Calculated properties

[HSE06] FeNiPt₂ (P-1, triclinic): magnetic moment = 1.34 μ_B/atom
[PBEsol] BaSr₂Co₃O₆ (C2, monoclinic): magnetic moment = 0.75 μ_B/atom
[r2SCAN] Ti₃Ni₂In₃ (P-62m, hexagonal), keeping the Ti₃Rh₂In₃ lattice: magnetic moment = 0.28 μ_B/atom
[r2SCAN] Mn3Zn11 (Immm), -2% biaxial strain in the (001) plane: magnetic moment = 0.75 μ_B/atom
[r2SCAN] cupric chromate (Cmcm, orthorhombic), uniaxial [100] strain of +0.8%: magnetic moment = 0.17 μ_B/atom
[r2SCAN] FeCo₂Ge (P4/mmm, tetragonal): magnetic moment = 1.45 μ_B/atom [measured: FeCo2Ge (Fm-3m): saturation moment per atom = 1.525 μB (polycrystal, magnetometry)]
[HSE06] MnIrCoAl (F-43m, cubic): magnetic moment = 1.26 μ_B/atom
[r2SCAN] IrMn₇ (Fm-3m, cubic), uniaxial [001] strain of -1%: magnetic moment = 3.47 μ_B/atom
[HSE06] CeBiTe (P4/nmm, tetragonal), ε_biax = -1.5% in the (100) plane: magnetic moment = 0.33 μ_B/atom
[HSE12s] H4NiO2F2 (C2/m): magnetic moment = 0.22 μ_B/atom
[PBEsol+SOC] VCo₂ (Immm, orthorhombic): magnetic moment = 0.41 μ_B/atom
[HSE06] Gd2Si2O7 (C2/m): magnetic moment = 1.27 μ_B/atom
[HSE06] Ag₂MnGaSe₄ (Aem2, orthorhombic): magnetic moment = 0.51 μ_B/atom
[r2SCAN] NpAsTe (P4/nmm, tetragonal), uniaxial [001] strain of +1%: magnetic moment = 1.19 μ_B/atom
[HSE06] pyrochlore Y₂Mo₂O₇, +1.6% [001] uniaxial strain, lateral dimensions fixed: magnetic moment = 0.36 μ_B/atom
[HSE06] BaTi₂AlO₆ (Cm, monoclinic), uniaxial [001] strain of -1%: magnetic moment = 0.10 μ_B/atom